{"formula": "SnAu2Sc2(101) surface", "sg": "P4/mbm, #127", "xc": "r2SCAN", "E_surf [J m-2]": 1.26}
{"formula": "In2RuLi", "sg": "Fm-3m, #225", "xc": "r2SCAN", "E_form [eV per atom]": -0.21}
{"formula": "W3AlO8", "sg": "P-1, #2", "xc": "r²SCAN+U", "net magnetization [μB/atom]": 0.00}
{"formula": "Pd9Ca2As3", "sg": "C2/c, #15", "xc": "revTPSS", "calculated electronic band gap [eV]": 0.00}
{"formula": "Co3Pt7", "sg": "P4/mmm", "xc": "r²SCAN+rVV10", "weighted surface energy of the Wulff shape [J m-2]": 2.258, "flatness of the Wulff construction": 1.16, "elongation of the equilibrium morphology": 1, "sphericity Ψ of the equilibrium particle shape": 0.92, "E_f of a 5 nm nanoparticle [eV per atom]": 0.123}
{"formula": "Cu3LaSe3", "sg": "P-31m, #162", "xc": "r2SCAN", "G [GPa]": 21, "tensile modulus [GPa]": 57}
{"formula": "MoPa4Sr7F44", "sg": "P1, #1", "xc": "r2SCAN", "volume per atom [Å^3/atom]": 15.8}
{"formula": "PbCs4Cl6", "sg": "R-3c, #167", "xc": "r²SCAN+rVV10", "compression modulus [GPa]": 16, "measured": "bulk modulus 13.2 GPa (trigonal phase I, single crystal, 300 K, high-pressure single-crystal X-ray diffraction)"}
{"formula": "Nb3GeN(130) surface", "sg": "Cmcm, #63", "xc": "r2SCAN", "vacuum work function [eV]": 3.97}
{"formula": "W8RuSn7O32(11-1) surface", "sg": "C2, #5", "xc": "r2SCAN", "E_surf [J m-2]": 0.41}
{"formula": "osmium disilicide", "sg": "Cmce, #64", "xc": "r²SCAN+rVV10", "crystal density [g/cm³]": 9.70, "decomposition energy ΔE_d (compound minus competing phases) [meV per atom]": -106, "atomisation energy per atom [eV per atom]": 6.52, "measured": "density 9.66 g/cm³ (orthorhombic, X-ray density, X-ray diffraction)"}
{"formula": "Sn8MgPb7Te16", "sg": "Cm, #8", "xc": "HSEsol", "volume per atom [Å^3/atom]": 31.9}
{"formula": "CoTiB3", "sg": "Cmcm, #63", "xc": "r2SCAN", "crystal density [g/cm³]": 5.66, "decomposition energy ΔE_d (compound minus competing phases) [meV per atom]": 34, "atomisation energy per atom [eV per atom]": 6.35, "DOS at E_F [per eV per atom]": 0.18}
{"formula": "ilmenite-type TlSbO3", "sg": "R-3, #148", "xc": "vdW-DF-cx", "E_form [eV per atom]": -1.29}
{"formula": "PrKO2", "sg": "R-3m, #166", "case": "Va_{O}^× center", "xc": "r2SCAN", "remark": "4f moments left out", "ΔM_tot per vacancy [Bohr magnetons]": 0.00}
{"formula": "ordered Ba0.2Sr0.8O", "sg": "C2/m, #12", "xc": "r2SCAN", "calculated minimum direct band gap [eV]": 3.45}
{"formula": "YbAgS2", "sg": "I41/amd", "case": "(101) surface", "xc": "r²SCAN+rVV10", "vacuum work function [eV]": 5.53}
{"formula": "Sr15Cu8CdO24", "sg": "C2", "xc": "HSE06", "remark": "the magnetic order is undecided", "net magnetization [μB/atom]": 0.00}
{"formula": "L12 Pt3Y", "sg": "Pm-3m, #221", "xc": "r2SCAN", "compression modulus [GPa]": 186}
{"formula": "clinopyroxene magnesium metagermanate(110) surface", "xc": "r2SCAN", "E_surf [J m-2]": 1.02}
{"formula": "α-sodium monouranate", "xc": "r2SCAN", "crystal density [g/cm³]": 5.97, "decomposition energy ΔE_d (compound minus competing phases) [meV per atom]": -28, "atomisation energy per atom [eV per atom]": 5.53, "measured": "Na2UO4 (orthorhombic, Fmmm): density 5.51 g/cm³"}
{"formula": "Mo2ScO6(110) surface", "sg": "P42/mnm, #136", "xc": "r2SCAN", "vacuum work function [eV]": 4.62}
{"formula": "Al3BC3", "sg": "P63/mmc, #194", "xc": "r2SCAN", "volume per atom [Å^3/atom]": 11.4}
{"formula": "Nb5Ti5Ge6(100) surface", "sg": "Amm2, #38", "xc": "r2SCAN", "remark": "on the first side of (100), next to Nb", "NH3 dissociation barrier relative to the adsorbed molecule at the r2SCAN level [eV]": 0.55, "TS energy for NH3 bond scission calculated with the r2SCAN meta-GGA [eV]": -0.559}
{"formula": "Hg2Sb3Cl", "sg": "C2/c", "case": "(110) surface, atoms: as cut", "xc": "r²SCAN+rVV10", "VBM depth below vacuum (semi-local functional) [eV]": 4.96, "semilocal EA [eV]": 4.17}
{"formula": "Ir11Hf20", "sg": "Amm2, #38", "case": "no spin", "xc": "r2SCAN", "E_form [eV per atom]": -0.76}
{"formula": "Ir3NiGe4(001) surface", "sg": "Pm, #6", "case": "no spin", "xc": "r2SCAN", "E_surf [J m-2]": 1.69}
{"formula": "ZnBeTe2", "sg": "P-4m2", "xc": "r2SCAN", "E_form [eV per atom]": -0.50}
{"formula": "Ga2Mg2Se3S2", "sg": "P-3m1, #164", "xc": "HSE06", "calculated electronic band gap [eV]": 1.55}
{"formula": "Zn16Se15Cl", "sg": "Cm, #8", "xc": "r²SCANh", "E_form [eV per atom]": -0.84}
{"formula": "LiGeSbO5(20-1) surface", "sg": "Cc, #9", "xc": "r²SCAN+rVV10", "remark": "perhaps lowered by a distortion", "E_surf [J m-2]": 1.39}
{"formula": "Fe5Ga", "sg": "Cmmm", "case": "(131) surface", "xc": "r2SCAN", "E_surf [J m-2]": 2.14}